ordered Hg0.25Mg0.5Zn0.25Te (Pmm2, orthorhombic); MS1; average volume per atom: 32.7 Å^3/atom
Y4Pd2ZnGa (R-3m, rhombohedral), with the lattice vectors of Y4Cu2ZnGa; r2SCAN; bulk modulus K: 85 GPa
ordered Ge2.5Si1.5C3 (Cm, monoclinic); r2SCAN; minimum first-shell distance around Ge: 1.971 Å; longest Ge bond length in the first coordination shell: 2.066 Å
C4H6N6S3 (C2/c, monoclinic); PBE0; computed energy gap: 3.49 eV
Pb2TiO4 (I4/mmm, tetragonal), under 3 GPa pressure; r2SCAN; average volume per atom: 13.8 Å^3/atom
WNi3 (Pmmn); HSE03; computed energy gap: 0.00 eV
NaAlSe2 (I-42d, tetragonal); MACE-MPA-0 (machine-learned potential); average volume per atom: 26.6 Å^3/atom [experiment: NaAlSe2 (C2/c): volume = 24.88 Å³/atom (diffraction)]
vacancy-ordered double perovskite rubidium hexabromopalladate(IV) (Fm-3m, cubic); BEEF-vdW; bulk modulus K: 11 GPa
VGa12 (Im-3, cubic); TM; net magnetic moment μ: 0.06 μB per atom
rhombohedral tungsten(IV) sulfide; HSE06+D3; average volume per atom: 18.0 Å^3/atom [experiment: volume = 17.74 Å³/atom (diffraction)]
RhCo3Ag (R3m, rhombohedral); MACE-MPA-0 (machine-learned potential); average volume per atom: 13.3 Å^3/atom
α-molybdenum monoboride; r2SCAN; average volume per atom: 10.3 Å^3/atom [experiment: volume = 10.23 Å³/atom (diffraction)]